According to PBEsol, tetragonal CuTaF₆ (No. 132) has a volume of 12.6 Å³/atom.
According to PET-OMAD-S (machine-learned potential), orthorhombic CrMn₃Ni₂ (No. 38) ((001) biaxial strain, ε = +1.6%) has an energy relative to the unstrained cell of 5.847 meV/atom and a mean in-plane stress, positive in tension of 5.564 GPa.
At the r2SCAN level, monoclinic Cu₂SO₃ (No. 14) ((010) biaxial strain, ε = +0.8%) shows a longest distance from S to its first shell of neighbours of 1.536 Å and a strain normal to the (010) plane of -0.749 %.
According to HSEsol, tetragonal Nb₅Co₂ (No. 139) has a volume of 15.3 Å³/atom.
At the r2SCAN level, tetragonal Rb₃MnCl₅ (No. 140) shows a shear modulus (Hill average) of 8.69 GPa, a Young's modulus (Hill average) of 21.85 GPa, an elastic constant C11 of 22.31 GPa, an elastic constant C12 of 8.24 GPa, an elastic constant C13 of 12.50 GPa and an elastic constant C33 of 25.30 GPa.
According to v2-sregTM, rhombohedral Co₃PO₈ (No. 166) (20 GPa) has a density of states within about 0.4 eV of the Fermi level of 0.595 states/eV per atom, a spin polarisation near the Fermi level of -65.64 % and a largest spin moment on one atom of 0.477 μB.
According to r2SCAN, trigonal RaMnSeO₆ (No. 149) (6 GPa) has a volume of 13.5 Å³/atom.
According to PBEsol, trigonal Sr₃Fe₂SnSe₉ (No. 164) has a density of states within about 0.4 eV of the Fermi level of 0.667 states/eV per atom, a spin polarisation near the Fermi level of -5.63 % and a largest spin moment on one atom of 2.202 μB.
At the BLYP level, CuCN (P6mm) (remark: doubtful: it relaxed to a cell whose proportions differ from the given one's by over 8%) shows a mean electron mass of 0.47 m_e.
According to MACE-MPA-0 (machine-learned potential), Hf3ZrO8 (Pmmm) has a volume of 11.0 Å³/atom.
At the HSE06 level, Sc6CuTeSe (P-62m) (remark: doubtful: it includes the strain energy of another functional's geometry) shows an energy of formation of -0.74 eV/atom.
At the CHGNet 0.3.0 (machine-learned potential) level, Pb3Si13 (R3m) (at 2 GPa) shows a volume of 22.7 Å³/atom.
At the HSE12 level, In5Ga3N8 (C2/m) shows a calculated band gap of 1.77 eV.
At the DSH level, alpha-MoO3 (Pnma) shows a calculated smallest direct gap of 4.919 eV. In experiments on MoO3 (orthorhombic alpha-MoO3, Pnma), the smallest direct gap is 3.2 eV (nanostructure, diffuse reflectance spectroscopy).
According to r2SCAN, PbZn4S3Se2 (Imm2) has a volume of 23.4 Å³/atom.
At the MN12-L level, SrAlB2O6 (R-3) (at 6 GPa) shows a density of states within about 0.2 eV of the Fermi level of 0.767 states/eV per atom.
According to r2SCAN, orthorhombic Mg₆Rh₈ZnCd (No. 65) has a volume of 14.8 Å³/atom.
At the rSCAN level, tetragonal CaCu₂GeS₄ (No. 121) shows a hole mass (harmonic mean over directions) of 0.898 m_e.
According to r2SCAN, andalusite (Al₂SiO₅) has a lattice constant a of 7.783 Å, a lattice constant b of 7.892 Å, a lattice constant c of 5.558 Å, a density of 3.152 g/cm³, a mean distance to the nearest neighbour of 1.701 Å and a shortest distance from Al to its first shell of neighbours of 1.814 Å. Experiment gives it a = 7.793, b = 7.897, c = 5.556 Å (single crystal, single-crystal X-ray diffraction, on the paper's own axes) and a density of 3.2 g/cm³ (andalusite, 293 K).
At the MACE-MPA-0 (machine-learned potential) level, chalcopyrite magnesium germanium diarsenide shows an energy of formation of -0.27 eV/atom.
According to PBEsol+DMFT, orthorhombic CaTi₂O₄ (No. 63) ((001) biaxial strain, ε = +1%) has a largest lasting moment of a d shell in the paramagnet of 0.239 μB, a largest instantaneous moment of a d shell of 1.333 μB and a mass enhancement of the quasiparticles of 1.454.
At the PBEsol level, tetragonal Mn₅PtNi₂ (No. 139) (remark: doubtful) shows an energy of formation of -0.06 eV/atom.
According to HSE06, alpha-quartz silicon(IV) oxide (No. 154) (+4.5% shear, axes [0001] and [112̄0]) has a calculated smallest direct gap of 7.958 eV, a hole mass (harmonic mean over directions) of 2.478 m_e, an energy relative to the unstrained cell of 4.358 meV/atom and a shear stress of 2.355 GPa. As measured, unstrained SiO2 (P42/mnm) has an optical gap of 8.75 eV (single crystal, 290 K, optical absorption threshold).
At the LDA level, 3R-MoSe2 (R3m) (-2% uniaxial strain along [0001]) shows a mean electron mass of 0.56 m_e. When MoSe2 (P63/mmc) is measured, the electron mass is 0.8 m_e (monolayer).
According to PBEsol, rhombohedral Hf₃TiFe₈ (No. 160) ((101̄0) biaxial strain, ε = -1.5%) (remark: doubtful) has a density of states within about 0.4 eV of the Fermi level of 0.991 states/eV per atom, a spin polarisation near the Fermi level of -11.73 %, a largest spin moment on one atom of 1.708 μB, an energy relative to the unstrained cell of 6.452 meV/atom and a mean in-plane stress, positive in tension of -5.150 GPa.
According to r2SCAN, HfTiNi4Si4 (Cmmm) has an energy of formation of -0.71 eV/atom.
According to B3LYP, β-gallium monoselenide (No. 194) (-0.5% [0001] uniaxial strain) has a calculated smallest direct gap of 2.165 eV and a median energy of the optical transitions of 5.929 eV. As measured, unstrained GaSe (P63/mmc) has a smallest direct gap of 1.97 eV (powder, diffuse reflectance).
According to HSE12s, cubic Y₂Si₂O₇ (YPS) (No. 227) has a calculated band gap of 7.05 eV.
At the SCAN level, cubic Sc₃PbO (No. 221) shows a calculated band gap of 0.00 eV.
At the r2SCAN level, hexagonal TaIn₂ (No. 180) (using the TaSn₂ cell parameters) shows a density of states within about 0.2 eV of the Fermi level of 0.649 states/eV per atom.
At the GW (G₀W₀@r2SCAN) level, rhombohedral La₂PbI₂ (No. 166) ((001) biaxial strain, ε = +0.5%) shows an onset of strong absorption (10 per μm) of 0.998 eV, a reflectance at 589 nm of 25.89 %, a refractive index at 589 nm of 2.478, an extinction coefficient at 589 nm of 1.130, a refractive index at 193 nm of 1.640 and an extinction coefficient at 193 nm of 1.700.
According to PBEsol, monoclinic SrPbSCl₂ (No. 10) (remark: doubtful: it includes the strain energy of another functional's geometry) has an energy of formation of -1.65 eV/atom.